Calculated properties

Crystal & Space group & Case & Theory & Cell volume per atom [Å3/atom] & lab value \\
\hline
MnAlF₅ & Cmcm, no. 63 & - & r2SCAN+U & 12 & volume 12.03 Å³/atom (diffraction) \\
P4S6 & P21/m & - & r2SCAN+rVV10 & 24 & - \\
Sr₂PdO₃ & Immm, no. 71 & - & r2SCAN+rVV10 & 15 & volume 15.10 Å³/atom (diffraction) \\
SrPbVI₆ & R3, no. 146 & - & DFT (PBE) & 46 & - \\
RbNaPb₂S₃ & Cc, no. 9 & - & r2SCAN+rVV10 & 30 & - \\
KMnInS3 & R3m & - & DFT (r2SCAN) & 23 & - \\
LuSc₂Ni₄Sb₃ & P3m1, no. 156 & - & DFT (PBE) & 18 & - \\
LuGa₂ & Imma, no. 74 & - & DFT (r2SCAN) & 19 & - \\
potassium hexachlorohafnate(IV) & P2₁/c, no. 14 & - & DFT (r2SCAN) & 29 & - \\
K₃NaPt₂As₄ & P1̄, no. 2 & - & r2SCAN+rVV10 & 22 & - \\
RbFe₃O₅ & R32, no. 155 & - & DFT (r2SCAN) & 12 & - \\
PrBS₃ & Pna2₁, no. 33 & - & DFT (PBE) & 21 & volume 20.19 Å³/atom (298 K, diffraction) \\
Sc₃NiSi₆ & Immm, no. 71 & spin polarization neglected & DFT (r2SCAN) & 16 & - \\
LiOH·4H₂O & P1, no. 1 & - & r2SCAN+D4 & 7 & - \\
Mg2MnO3 & C2/m & - & r2SCAN+U & 10 & - \\
Hg₂TaF₆ & P1̄, no. 2 & spin polarization neglected & r2SCAN+rVV10 & 17 & - \\
Rb₂CuBr₂Cl₂ & Cmce, no. 64 & - & r2SCAN+rVV10 & 29 & volume 30.52 Å³/atom (diffraction) \\
CsZnBS3 & Ama2 & - & DFT (r2SCAN) & 25 & - \\
ZrNb2Te6 & P-31m & - & r2SCAN+D4 & 29 & - \\
YGe₂SbSe₆ & R3, no. 146 & - & rev-vdW-DF2 & 27 & - \\
thallous tungstate & P3̄m1, no. 164 & - & r2SCAN+rVV10 & 19 & - \\
TaNSe & P4/nmm, no. 129 & - & r2SCAN+rVV10 & 16 & - \\
NaBC & P6₃/mmc, no. 194 & - & r2SCAN+rVV10 & 9 & - \\
Na₃Fe₅Mo₂O₁₀ & P1̄, no. 2 & - & r2SCAN+U & 11 & - \\